{"compound": "Ba3SiO5", "space_group": "I4/mcm", "method": "r2SCAN with independent particles and HSE06's gap", "Abbe number": 46.9, "spread of the onset of absorption between polarisations [eV]": 0.13, "electronic permittivity by independent particles": 3.40, "limiting solar efficiency of a film 500 nm thick [%]": 0.0, "absorption coefficient at 589 nm [per μm]": 0.00}
{"compound": "ZnBeGe2N4", "space_group": "I-4", "method": "Meep, on r2SCAN with the gap of HSE06", "wire-grid extinction ratio at 193 nm [dB]": 16.4, "wire-grid transmittance at 193 nm [%]": 27}
{"compound": "orthorhombic calcium magnesium oxide (010) surface", "space_group": "Pmmn", "method": "r2SCAN", "surface energy [J/m²]": 0.8}
{"compound": "B20 nickel monosilicide", "method": "PBEsol", "volume [Å³ per atom]": 11, "experimental value": "NiSi (Pnma): volume 12.10 Å³/atom (diffraction)"}
{"compound": "ZnBeO2", "space_group": "I-42d", "method": "ensemble Monte Carlo (on r2SCAN's valleys corrected by HSE06)", "mean velocity of electrons over their first 50 nm at 300 kV/cm [10⁷ cm/s]": 1.64, "drift velocity of electrons at 300 kV/cm [10⁷ cm/s]": 1.69}
{"compound": "tetragonal Ba5As2O2", "space_group": "P4/mmm", "method": "r2SCAN", "calculated band gap [eV]": 0.8}
{"compound": "orthorhombic Co2FeSn", "space_group": "Pmn2_1", "method": "r2SCAN", "formation energy [eV per atom]": 0.1}
{"compound": "orthorhombic Ti2AlGe3", "space_group": "Amm2", "method": "r2SCAN+rVV10", "magnetic moment [μB per atom]": 0.0}